DFT results

Q: What does LAK give for rhombohedral Co7Ti4Ge3Si3 [R3m] (at 2 GPa)?
A: The density of states N(E) averaged over approximately E_F ± 0.4 eV is 0.735 states/eV per atom.

In experiments on VLuO4 (I41/amd), the highest zone-centre phonon is 899 cm⁻¹ (Raman).
Q: What does PET-OMAD-S (machine-learned potential) give for zircon-type VLuO4 (remark: without LO-TO splitting)?
A: The highest phonon wavenumber at q = 0 (without LO–TO splitting) is 853 cm-1.

Q: What does GGA-PBE give for Li4NaF5 [R-3m]?
A: The D_calc is 2.621 g/cm^3, the ⟨d_NN⟩ is 2.082 Å, the lattice constant a is 2.958 Å, the cell parameter along the c axis is 36.55 Å and the average nearest-neighbor distance at the 6-coordinate Na site is 2.247 Å.

Q: What does GGA-PBE give for MnP-type FeP [Pnma] (remark: doubtful)?
A: The density of states N(E) averaged over approximately E_F ± 0.2 eV is 0.233 states/eV per atom.

Q: What does GGA-PBE give for monoclinic ordered InGa0.5Al0.5O3 [Cm] (remark: doubtful: it includes the strain energy of another functional's geometry)?
A: The ΔH_f is -1.9 eV/atom.

Task: estimate the HSE06@PBE result for Zn8S5Se3 [P3m1] (-2% biaxial strain in the (0001) plane).
Answer: calculated E_gap 2.5 eV

Q: What does MACE-MPA-0 (machine-learned potential) give for Hg3Zn3S5Se [P3m1]?
A: The cell volume per atom is 24 Å³/atom.

Task: estimate the SevenNet-l3i5 (machine-learned potential) result for orthorhombic NiCoIrMo [Pmmm].
Answer: bulk modulus K 264 GPa